Calculated properties

KAgRuCl6 [P312] by DFT-r2SCAN → ΔHf -1.05 eV atom⁻¹
CaAu2GaGe [P4/nmm] by DFT-PBEsol → calculated band gap 0.00 eV
Sr-Mg-In-Sn compound SrMg2InSn [I4mm, tetragonal] by DFT-PBEsol → calculated band gap 0.00 eV
bismuth selenide (Bi3Se4) [R-3m, rhombohedral] by DFT (LDA) → ΔHf -0.25 eV atom⁻¹; vs experiment: formation enthalpy = -204.5 kJ/mol (powder, 298 K, EMF of concentration cells)
rubidium thorium tin sulfide (Rb2ThSnS4) [P2/m, monoclinic], Na_Rb (site 2 of 2), 1 in 8 by DFT-PBEsol → ΔE_sub 0.59 eV
Hf-Ti-Al-Ga compound Hf4Ti4Al15Ga [P1, triclinic], middle pair by DFT-HSE06 (remark: doubtful: it includes the strain energy of another functional's geometry) → energy of the pair relative to the two isolated defects 0.004 eV
Pb4SnZnTe6 [P1] by B3PW91 → calculated width of the largest electronic gap close to EF 1.179 eV, calculated energy gap between occupied and unoccupied states 1.179 eV
sodium mercury selenide (Na2HgSe2) [I4/mmm, tetragonal] by DD-r²SCANH → calculated width of the largest electronic gap close to EF 2.620 eV, calculated energy gap between occupied and unoccupied states 2.620 eV
As3BGa4Sb2 [Cm, monoclinic] by r²SCAN+D3(BJ) → calculated width of the largest electronic gap close to EF 0.580 eV, calculated energy gap between occupied and unoccupied states 0.580 eV
Ca4GeP [P4/mmm, tetragonal] by DFT-r2SCAN → length of lattice vector a 4.947 angstrom, c lattice constant 6.970 angstrom
Au-In-Bi compound Au2In2Bi [Cmc2_1, orthorhombic], (100) face, 8.6 Å film by HISS → calculated band gap 0.00 eV
Cd3Mg2S2Se3(010) surface [Cm, monoclinic], 8.4 Å film by DFT-PBEsol → E_surf 0.43 J/m^2
hexagonal digallium trisulfide, Se_Ga (site 1 of 2), 1 in 12 by DFT-HSE06 → ΔE_sub 3.77 eV
ClN2Sr2 [C2/c, monoclinic] by DFT-PBEsol → density of states within about 0.4 eV of the Fermi energy 0.376 states/eV per atom
Ru-Ir-Co compound Ru2IrCo4 [R3m, rhombohedral] by MACE-MPA-0 (machine-learned potential) → lowest optical phonon frequency at Γ (imaginary shown as negative) 54.86 cm-1
mercury zinc telluride (Hg2ZnTe3) [P3m1, trigonal] by DFT-r2SCAN → average volume per atom 33.1 Å³ per atom
Y4CuIn [P21/m], (110) surface, 8.3 Å film by N12 (remark: doubtful: the cells may differ in a second way, such as a distortion that only some of them made, so their differences needn't come from the stated change) → work function 2.98 eV
GeRu2Sn [P4/mmm, tetragonal], neutral Sn_Ge, 32-atom cell, from the pure elements by r²SCAN+SOC → formation energy 0.51 eV
strontium nickel fluoride (SrNiF6) [R-3m, rhombohedral], (11-20) face, 10.7 Å film by HISS → ionization potential (IP) 11.81 eV
chalcopyrite cadmium germanium diarsenide [I-42d, tetragonal], Be_Cd, 1 in 8 by PET-OMat-S (machine-learned potential) → ΔE_sub 0.21 eV
Sr2Pd3AuGa4 [P-4m2], In substituting for Ga (site 1 of 3), 1 in 16 by DFT-r2SCAN → density of states within about 0.4 eV of the Fermi energy 0.472 states/eV per atom
AsP, Ge_As in a sheet, 12.5% Ge by HSEsol → ionization potential (IP) 5.82 eV
Heusler TiPd2Al [Fm-3m], (110) surface, 19.7 Å film by optB86b-vdW → work function 4.43 eV
Y-Sc-Ti-Pt compound YSc2Ti3Pt3 [Amm2, orthorhombic] by mBEEF (remark: doubtful: it includes the strain energy of another functional's geometry) → ΔE_mix vs. P-62m ScTiPt and P-62m YTiPt 5.416 meV/atom